Simulation summary

| compound | symmetry | case | functional | remark | computed band-gap energy [eV] | measured |
|---|---|---|---|---|---|---|
| wurtzite-stannite MgCu2SiS4 | - | biaxial ε_∥ = -3.6%, (010) plane | sX-LDA | - | 3.0 | unstrained MgCu2SiS4 (Pmn21): band gap 3.2 eV (powder, UV/Vis/NIR diffuse reflectance) |
| SrMg5As4 | P-3m1 | - | rMS-RPBEl | - | 1.3 | - |
| scheelite calcium tungsten oxide | - | uniaxial strain ε = +1.5% along [001] | PBEsol | - | 4.1 | - |
| InGaAl3N5 | R3m | biaxial ε_∥ = -1.5%, (0001) plane | HSE06 | - | 2.4 | - |
| Pt4TeS3Se4 | Cm | - | HSE06+D3(BJ) | doubtful: it relaxed to a cell whose proportions differ from the given one's by over 8% | 0.0 | - |
| ZrVSi | P4/nmm | - | HSE12 | - | 0.0 | - |
| WC-type molybdenum monophosphide | - | under biaxial strain of +3% in the (11-20) plane, other dimensions fixed | LDA | - | 0.0 | unstrained MoP (P-6m2): band gap 0 eV (a metal, no gap) |
| SrO2 | Immm | +2% uniaxial strain along [100], other dimensions held | DD-r2SCANH | - | 6.0 | - |
| ZrPt2Se4Te2 | P-3m1 | - | LDA (VWN) | - | 0.0 | - |
| CoCuNi2 | P2/m | - | HSE06 | doubtful: the cell isn't fully relaxed | 0.0 | - |
| La2ZrScGe2 | Immm | at p = 4 GPa | PBEsol | - | 0.0 | - |
| GeBi4Te7 | P-3m1 | - | GW (G0W0@PBEsol) | - | 0.8 | band gap 0.21 eV (electrical resistivity) |
| IrSi | P4/nmm | - | HSE06 | - | 0.0 | - |
| Rb4Au4Se2TeS | Imm2 | at 6 GPa | r2SCAN0 | - | 3.4 | - |
| TiCuAl4 | I4/mmm | - | OFR2 | - | 0.0 | - |
| SrAl2C2 | P-3m1 | biaxial ε_∥ = -1%, (0001) plane | M06 | - | 1.9 | - |
| GaP (gallium(III) phosphide) | Pa-3 | keeping the GaAs lattice | HSE06 | - | 0.6 | unstrained GaP (zinc blende, F-43m): band gap 2.26 eV (indirect) |
| 4Hb-tantalum(IV) sulfide | - | biaxial ε_∥ = -0.75%, (11-20) plane | r2SCAN | - | 0.0 | - |
| rock-salt cadmium(II) sulfide | Fm-3m | under biaxial strain of +3% in the (111) plane, other dimensions fixed | HSE06 | - | 1.1 | unstrained CdS (phase not stated): band gap 2.4 eV (direct, bulk) |
| CdHg3SSeTe2 | Cm | - | r2SCAN0+SOC | - | 1.0 | - |
| YSc2N | R-3m | - | HSE06 | - | 0.0 | - |
| SrMg2P2O8 | P-3 | - | RS-DDH | - | 9.0 | - |
| NaGaO2 (sodium metagallate) | I-42d | - | RS-DDH | - | 6.0 | - |
| GaAl2N3 | P4/nmm | biaxial ε_∥ = -1.2%, (110) plane | PBEsol | - | 2.4 | GaAl2N3 (alloy, P63mc): band gap 4.87 eV (film, optical transmittance and reflectance) |
| LiCu2VSe4 | P-42m | - | DD-r2SCANH | - | 2.1 | - |
| RbLi2F3 | Immm | keeping the KLi2F3 lattice | HSE06 | - | 9.9 | - |
| Nb2Ru2CN3 | P2/m | - | HSE06 | - | 0.0 | - |
| In5As2P3 | R3m | - | optB86b-vdW | - | 0.0 | In5As2P3 (alloy, F-43m): band gap 0.93 eV (film, 4 K, photoluminescence) |
| L21 MnNi2Ga | - | - | r2SCAN+rVV10 | - | 0.0 | MnNi2Ga (phase not stated): band gap 0 eV (metallic, no gap) |
| Sr2Ca2SbBiO | I4mm | -2% uniaxial strain along [001] | r2SCAN+D4+SOC | - | 0.7 | - |
| AgPt5 | P4/mmm | keeping the AgAl5 lattice | r2SCAN+SOC | - | 0.0 | - |
| Li2PbGeS4 | I-42m | -2.4% uniaxial strain along [001] | LDA | - | 2.0 | unstrained Li2PbGeS4 (I-42m): band gap 2.41 eV |